Calculated properties

Calculations on MgTiS3 (space group P4mm) with SevenNet-l3i5+D3(BJ) (machine-learned potential) yield a volume per atom of 23.9 Å^3/atom.
Calculations on the manganese platinum germanide MnPtGe (space group P6₃/mmc) (opposite spins on successive (101̄0) layers) with PBE yield a calculated bandgap energy of 0.00 eV.
Calculations on Mn₂PtPd₅ intermetallic (space group P4/mmm) with PBEsol yield an enthalpy of formation of -0.22 eV atom⁻¹.
With optB88-vdW, we obtain for the vanadium rhenium sulfide VReS₄ (space group P3̄m1) ((0001)-plane biaxial strain: +1%) a calculated bandgap energy of 0.00 eV.
With revPBE, we obtain for NbTi3O8 (space group C2/m) (+2.4% uniaxial strain along [100], other dimensions held) (remark: doubtful: the run may have ended in a false, metastable or unconverged electronic or spin state) a degree of spin polarisation around EF of 10.60 % and a maximum atom-resolved spin moment of 0.060 Bohr magnetons.
With PBE, we obtain for the strontium zirconium titanium oxide Sr₂ZrTiO₆ (space group P4/mmm) an enthalpy of formation of -3.18 eV atom⁻¹.
With PBEsol, we obtain for the zirconium titanium carbide ZrTiC₂ (space group C2/m) a minimum distance from Ti to any other atom of 2.186 Å.
With rigid-ion Morse (force field), we obtain for SrTiO3 (space group P4mm) (-0.8% biaxial strain in the (001) plane) (remark: doubtful) a volume per atom of 12.0 Å^3/atom. Measurements on unstrained SrTiO3 (Pm-3m) find a volume of 11.91 Å³/atom (diffraction).